| formula | space group | system | functional | remark | mean atomic volume [A^3/atom] | lab value |
|---|---|---|---|---|---|---|
| YVS₄ | I4₁/a | - | HSE06 | - | 21.5 | - |
| D019 Ni₃In | - | under 16 GPa pressure | HSE06 | doubtful | 11.9 | - |
| L12-ordered Au₃Cu | - | biaxially strained by -1% in the (111) plane | PET-MAD-S 1.6 (machine-learned potential) | - | 16.1 | unstrained Au3Cu (Pm-3m): volume 15.58 Å³/atom (diffraction) |
| C6HI2N3O6 | C2 | at 1.5 GPa | rVV10 | - | 13.8 | - |